First-principles data

When BaMgO2 in P3_121, #152 is calculated with DFT (r2SCAN), the computed VBM–CBM gap is 3.79 eV.
When Gd3RbTl2S6 in C2/m, #12 is calculated with DFT (r2SCAN), the V/N is 27.2 Å³/atom.
When BaSr5S2Se4 in Cm is calculated with MACE-MPA-0+D3(BJ) (machine-learned potential), the E_f is -2.18 eV per atom.
When Na2Ga2S3Se in P3m1, #156 (at 3 gigapascals) is calculated with HSE06+D3(BJ), the lowest ω_opt(Γ) (< 0 if imaginary) is -31.56 cm^-1.
We ran DFT (PBEsol) on MgPbC4N4S4 in I-4, #82 and found that its average electron effective mass is 1.91 mₑ.
When Mg4Sc4CoNi in Cmmm, #65 is calculated with DFT (LDA) (remark: doubtful: it includes the strain energy of another functional's geometry), the E_f is -0.20 eV per atom.
When HfZr5Rh4Cu2 in I4mm, #107 is calculated with hybrid DFT (HSE06), the V/N is 17.4 Å³/atom.
When hexagonal InFeO3 (at 12 gigapascals) is calculated with DFT (PBEsol) (remark: not the ground state; doubtful), the V/N is 10.5 Å³/atom. Experimentally, InFeO3 (P63/mmc) at ambient pressure has a volume of 11.67 Å³/atom (296 K, diffraction).
When Ba2LaNbO6 in I4/m, #87 (uniaxially strained by -0.8% along [100]) is calculated with r2SCAN+rVV10, the computed lowest direct bandgap is 3.733 eV.
We ran HSE06+D3 on LuHTeSe in Pm, #6 and found that its mean radius of the first coordination shell around the lutetium site is 3.007 angstrom.
We ran DFT (PBEsol) on Sr2Sb2O2S3 in C2/m, #12 and found that its computed VBM–CBM gap is 0.97 eV. When Sr2Sb2O2S3 (P21/c) is measured, the band gap is 2.44 eV (powder, diffuse reflectance).
We ran SevenNet-0+D3(BJ) (machine-learned potential) on SnBr2I2 in C2/c, #15 and found that its E_f is -0.85 eV per atom.
When Pd3Cd in R-3m, #166 is calculated with DFT (r2SCAN), the a is 5.641 angstrom, the unit-cell edge length c is 6.903 angstrom, the mass density is 11.30 g/cm3, the average nearest-neighbor distance is 2.819 angstrom and the mean Cd–neighbor distance (12 nearest neighbors) is 2.820 angstrom.
We ran DSH on RbClF in I4/mmm and found that its computed lowest direct bandgap is 7.660 eV.
We ran PBEsol+SOC on RuCuBi2O6 in R3, #146 (remark: not the ground state; doubtful: the cell's symmetry or starting geometry may have kept it from a lower structure) and found that its net magnetization is 0.12 Bohr magnetons per atom.
When Lu5YO9 in P31m, #157 is calculated with DFT (PBEsol), the V/N is 12.6 Å³/atom.
We ran hybrid DFT (HSE06) on La3Sn2Ga in P-3m1, #164 and found that its near-Fermi-level density of states (DOS, window half-width ≈ 0.2 eV) is 0.597 states/eV per atom.
We ran hybrid DFT (HSE06) on CdTe in R3m and found that its V/N is 35.4 Å³/atom. Experimentally, CdTe (F-43m) has a volume of 34.01 Å³/atom (diffraction).
When Sr2Mg2Ag2Si3Ge in C2, #5 is calculated with DFT (r2SCAN), the mass density is 4.649 g/cm3, the average nearest-neighbor distance is 2.689 angstrom, the a is 6.202 angstrom, the lattice constant b is 11.08 angstrom, the unit-cell edge length c is 6.200 angstrom and the angle β between the conventional lattice vectors a and c is 90.33 deg.
We ran DFT (PBEsol) on FeB-type LaCu and found that its bulk modulus is 55 GPa.
When MgTe in P4_2/mnm, #136 (at 1 gigapascals) is calculated with DFT (PBEsol), the computed lowest direct bandgap is 2.429 eV. Measurements on MgTe (zincblende, F-43m) at ambient pressure find a band gap of 3.4 eV (direct, low temperature).
We ran TASK on HgZn2S2Te in P3m1, #156 and found that its harmonic mean of the directional hole effective masses is 0.283 mₑ.
When SnGe3C2 in P3m1, #156 (at 7.5 gigapascals) is calculated with DFT (r2SCAN), the computed VBM–CBM gap is 0.00 eV.
When FeMoAl in P-3m1 is calculated with PBEsol+DMFT (remark: not the ground state), the highest long-lived on-site d-electron moment in the paramagnetic (PM) phase is 1.570 μ_B and the largest instantaneous d-shell moment m_inst is 2.179 μ_B.
When TiNb3Co4Ni2Al2 in Cm, #8 is calculated with SevenNet-l3i5 (machine-learned potential), the V/N is 13.3 Å³/atom.
When BaIn2O4 in Fd-3m, #227 (at 3 gigapascals) is calculated with DSH, the computed VBM–CBM gap is 4.41 eV. Measurements on BaIn2O4 (monoclinic, P21/c) at ambient pressure find a band gap of 2.8 eV (powder, diffuse reflectance).
We ran DFT (PBEsol) on V4CuRe3As4 in I4mm, #107 and found that its computed VBM–CBM gap is 0.00 eV.
We ran DFT (r2SCAN) on CsYIn2I4Br2 in P1, #1 and found that its computed VBM–CBM gap is 2.88 eV.
When Sn2TaSe4Te2 in C2/m, #12 ((001) plane strained biaxially by +1%, remaining dimensions unchanged) is calculated with DFT (LDA), the near-Fermi-level density of states (DOS, window half-width ≈ 0.2 eV) is 0.449 states/eV per atom, the total energy per atom referenced to zero strain is 1.610 meV/atom and the mean biaxial stress (tension positive) is 0.906 GPa.
When Ta3VCr8 in P-4m2, #115 is calculated with r2SCAN-L, the E_f is -0.03 eV per atom.
When Ga6As5N in P31m, #157 is calculated with DFT (PBEsol), the E_f is -0.28 eV per atom.
When SrZn2N2 in P-3m1, #164 is calculated with r2SCAN+rVV10, the V/N is 13.4 Å³/atom.